## SrZnOTe (P63mc), (11-20) surface, 10.4 Å film
DFT-PBEsol results
specific surface energy: 0.49 J/m2

## hcp Fe (P63/mmc), Ni substituting for Fe, 1 in 36
PBEsol+DMFT results
largest screened d-shell local moment in the paramagnetic phase: 1.697 μB
max. d-shell μ$_{inst}$: 2.373 μB

## MoW$_{3}$Ta$_{2}$N$_{6}$ (Cm, no. 8), neutral tungsten antisite on the tantalum site (site 2 of 2), 36-atom supercell
DFT (r2SCAN) results
DOS within ~0.4 eV of E$_{F}$: 0.464 states/eV per atom

## ZnBa$_{2}$NAs (P2$_{1}$/m, no. 11), neutral nitrogen interstitial, 30-atom supercell
r2SCAN+D4 results
net spin magnetic moment per cell: 1 μB
largest local magnetic moment (spin contribution): 0.217 μB

## AuCaBaO$_{2}$Cl (P2/m, no. 10)
r2SCAN+D3(BJ) results
ΔE$_{f}$: -2.32 eV per atom

## Ni$_{3}$Ta$_{2}$ (P4/nmm, no. 129)
EAM (force field) results
remark: doubtful: it relaxed to a cell whose proportions differ from the given one's by over 8%
V/N: 13.3 Å³ per atom

## MgCu2SiS4 (Pmn21), Ru substituting for Si, 1 in 4
hybrid DFT (HSE06) results
remark: doubtful
calculated widest band gap in the vicinity of the Fermi level: 1.574 eV
lab value: undoped MgCu2SiS4 (Pmn21): band gap 3.2 eV (powder, UV/Vis/NIR diffuse reflectance)

## CdSnAt4 (P21/m)
optB86b-vdW results
remark: doubtful: it includes the strain energy of another functional's geometry
energy of mixing ΔE$_{mix}$ (reference states: CdAt$_{2}$ and SnAt$_{2}$, both in space group R$\bar{3}$m): 8.241 meV atom⁻¹

## GaAl3As2Sb2 (P-4m2), Si substituting for Ga, 1 in 4
DFT-PBEsol results
substitution energy E$_{sub}$: 1.31 eV

## RhNaK$_{2}$H$_{6}$ (P$\bar{3}$m1, no. 164)
hybrid DFT (HSE06) results
calculated widest band gap in the vicinity of the Fermi level: 4.472 eV
calculated HOMO-LUMO gap: 4.472 eV

## RbKGeI$_{4}$ (Cmcm, no. 63)
GW (G0W0@r2SCAN) results
calculated band gap: 1.68 eV

## Al$_{2}$Au$_{2}$Sr (100) surface (P4/nmm, no. 129), 4.4 Å thick film
N12 results
work function: 3.02 eV